First-principles data

InGaTe (P3m1, no. 156) | HISS+SOC | volume 28 Å3/atom
Na2Li3InO4 (C2, no. 5) | HSE06 hybrid DFT | volume 12 Å3/atom
Ti2Pt (I4/mmm) | r2SCAN meta-GGA | c13 135.4 GPa | c33 227.8 GPa | c44 101.3 GPa | Poisson's ratio νH in the Hill approximation 0.302 | polycrystalline P-wave velocity 5.253 km/s | shear sound speed (polycrystalline) 2.799 km/s
orthorhombic BaSi2, biaxially strained by +0.8% in the (010) plane | HSE06 hybrid DFT | calculated direct band gap 1.518 eV [experiment: BaSi2 (Pnma): smallest direct gap 1.39 eV (film, 500 nm, 295 K, direct absorption edge from photocurrent spectrum)]
ordered Hf0.5Ti0.5Fe2 (F-43m, no. 216) | DFT-LDA (remark: doubtful) | net magnetic moment μ 1.0 μB per atom
Sc3Sb2Se (P-3m1, no. 164) | DFT (PBEsol) | product of resistivity and electron mean free path in the ab plane 19.66 10⁻¹⁶ Ω m² | ρλ figure of merit for c-axis transport 41.58 10⁻¹⁶ Ω m² | Poisson's ratio νH in the Hill approximation 0.259 | polycrystalline P-wave velocity 4.934 km/s | shear sound speed (polycrystalline) 2.815 km/s | Debye temperature from elastic constants 328.6 K
Ta5Mo (P4/mmm, no. 123) | r2SCAN meta-GGA | cell parameter a 3.256 Å | c 9.942 Å | ρ 15.77 g/cc | mean nearest-neighbour distance 2.813 Å
Ca2MgY3Te3Se3 (Cm, no. 8) | MACE-MPA-0 (machine-learned potential) | formation energy from the elements -1.5 eV per atom
TeO2 (C2/c, no. 15) | rVV10 (remark: without LO-TO splitting) | maximum zone-center phonon frequency (no LO-TO splitting) 638 1/cm [experiment: TeO2 (alpha-TeO2 tetragonal, P41212): highest zone-centre phonon 784 cm⁻¹ (single crystal, polarized Raman)]
YLuVAsO8 (I-4m2, no. 119) | LDA+U (remark: doubtful) | hole effective mass (harmonic mean over directions) 4.141 m0
ordered CdS0.25Se0.75 (Pmn21, no. 31) | HSE06 hybrid DFT | lowest optical phonon frequency at Γ (imaginary shown as negative) 37.48 1/cm
ordered Hg0.2Zn0.8Te (I-4m2, no. 119) | Stillinger-Weber (force field) | G_VRH 18.44 GPa | E_VRH 49.19 GPa | c11 77.30 GPa | c12 32.18 GPa | c13 38.78 GPa | c33 68.77 GPa
ordered Sr0.5Ca0.5O2 (C2, no. 5) | DFT (PBEsol) | bulk modulus B0 87 GPa
Hf2VSi2Ge (Cmmm, no. 65) | DFT (PBEsol) | bulk modulus B0 138 GPa
PbFe2S4 (I4/m, no. 87) | r2SCAN meta-GGA | volume 23 Å3/atom
TiTa2Nb3 (P4/mmm, no. 123), [110] axis strained by +3%, remaining dimensions unchanged | r2SCAN meta-GGA | N(E) within ~0.2 eV of EF 1.665 states/eV per atom | strain energy per atom 9.714 meV atom⁻¹ | uniaxial stress (tension positive) 5.821 GPa